DFT-PBE predicts that rhombohedral KO3Br in R3m (-1% biaxial strain in the (0001) plane) has a hole mass (harmonic mean over directions) of 1.737 m_e, an energy relative to the unstrained cell of 0.626 meV/atom and a mean in-plane stress, positive in tension of -0.399 GPa.

In experiments on Ni (Fm-3m) at ambient pressure, the ordered moment is 0.6 μB (for Ni, reduced to saturation at 0 K). DFT-r2SCAN gives γ-nickel (at 6 GPa) a density of states within about 0.2 eV of the Fermi level of 1.247 states/eV per atom, a mean Fermi velocity of 3.511 10⁵ m/s, a spin polarisation near the Fermi level of -77.28 % and a largest spin moment on one atom of 0.729 μB.